Simulation summary

[DFT-PBEsol] MnCo (P-6m2): atomic volume = 10 Å³/atom
[DFT-PBE] BaCu₃O₄ (Cmmm), (001) in-plane biaxial strain of +1%: N(E) within ~0.2 eV of EF = 0.394 states/eV per atom, elastic strain energy = 3.129 meV/atom, mean biaxial stress (tension positive) = 3.146 GPa
[DFT-PBEsol] PtNiCuAl₃ (P4mm): cell parameter a = 2.986 angstrom, cell parameter along the c axis = 8.752 angstrom, ρ_calc = 8.478 g/cm^3, mean distance to the closest neighbouring atom = 2.545 angstrom
[DFT-r2SCAN] rutile tin(IV) oxide: cell parameter a = 4.766 angstrom, cell parameter along the c axis = 3.208 angstrom, ρ_calc = 6.869 g/cm^3, mean distance to the closest neighbouring atom = 2.062 angstrom; vs lab value: a = 4.72, c = 3.18 Å (powder, room-temperature XRD), density 6.99 g/cm³ (cassiterite, pure material)
[HSE06@PBE] ordered AlP₀.₅As₀.₅ (P4̄m2), +2% strain along [110], no Poisson relaxation: theoretical VBM–CBM gap = 2.1 eV
[DFT-PBEsol] Zr₂PtNiSi₂ (P2₁/m): atomic volume = 15 Å³/atom
[DFT-PBEsol] CoAg (P-6m2), spins alternating (0001) planes: N(E) within ~0.4 eV of EF = 1.194 states/eV per atom, maximum local spin moment = 1.763 μB, energy relative to the ferromagnetically initialized state = 18.97 meV per Co atom
[DFT-r2SCAN] GaAlO₃ (R3̄c): theoretical smallest direct gap = 3.756 eV; vs lab value: GaAlO3 (alloy, R-3c): band gap 6.45 eV (film, XPS energy-loss onset)
[PET-OMat-S+D3(BJ) (machine-learned potential)] Na₅LiS₆ (Amm2), at a pressure of 1 GPa (remark: without LO-TO splitting): highest phonon wavenumber at q = 0 (without LO–TO splitting) = 458 1/cm
[DFT (LDA)] spinel CuCr₂Se₄: N(E) within ~0.4 eV of EF = 0.378 states/eV per atom, spin polarization near the Fermi level = 63.21 %, maximum local spin moment = 2.482 μB; vs lab value: ordered moment 2.81 μB (for Cr, neutron diffraction)
[PET-OMat-S (machine-learned potential)] ZrWHf₂N₄ (P3̄m1): second-order elastic constant C44 = 124.2 GPa, isotropic Poisson ratio (VRH) = 0.288, longitudinal wave velocity of the polycrystalline aggregate = 5.883 km s⁻¹, polycrystalline transverse sound velocity = 3.209 km s⁻¹, Debye temperature ΘD from the average sound velocity = 468.7 K
[DFT-HSE06] Cs₂VPbBr₆ (Fm3̄m): theoretical VBM–CBM gap = 3.1 eV
[DFT-PBEsol] Na₂MgSn (P6₃/mmc), (0001) in-plane biaxial strain of -3% (remark: without LO-TO splitting): highest phonon wavenumber at q = 0 (without LO–TO splitting) = 240 1/cm
[EAM (force field)] WMoAl10 (P312): Hill-averaged shear modulus GH = 20.88 GPa, aggregate Young's modulus Y (VRH) = 56.93 GPa, second-order elastic constant C11 = 107.7 GPa, second-order elastic constant C12 = 60.98 GPa, second-order elastic constant C13 = 45.22 GPa, second-order elastic constant C33 = 106.8 GPa
[DFT-r2SCAN] HfSnO₄ (Pmma), (100) in-plane biaxial strain of -4.5%: mh* (harmonic average over directions) = 3.500 mₑ, elastic strain energy = 62.99 meV/atom, mean biaxial stress (tension positive) = -11.59 GPa
[DFT-PBE] W2IrNi (Pmmm): compression modulus = 298 GPa
[DFT-PBEsol] WMoN (I4₁md): N(E) within ~0.2 eV of EF = 0.627 states/eV per atom
[DFT-PBE] ordered Cd₀.₂Hg₀.₈S₀.₂Se₀.₈ (Imm2): atomic volume = 30 Å³/atom
[PBE+D3(BJ)] 1T-stannic selenide (P3̄m1), at a pressure of 4 GPa (remark: without LO-TO splitting): highest phonon wavenumber at q = 0 (without LO–TO splitting) = 246 1/cm
[PBE+D3(BJ)] Ba2AuGaCl8 (P4mm): formation energy = -1.6 eV per atom
[DFT-HSE06] AlBNP (P-6m2): theoretical smallest direct gap = 1.588 eV
[DFT-PBE] Rh3Se8 (R-3): formation energy = -0.4 eV per atom
[HSE06@PBE] anhydrite (anhydrous calcium sulfate) (Cmcm), (100) biaxial strain, ε∥ = +1%, ε⊥ = 0: theoretical VBM–CBM gap = 8.0 eV
[PBE+D3(BJ)] InScS3, sheet, on the lattice of BiScS3: theoretical VBM–CBM gap = 1.1 eV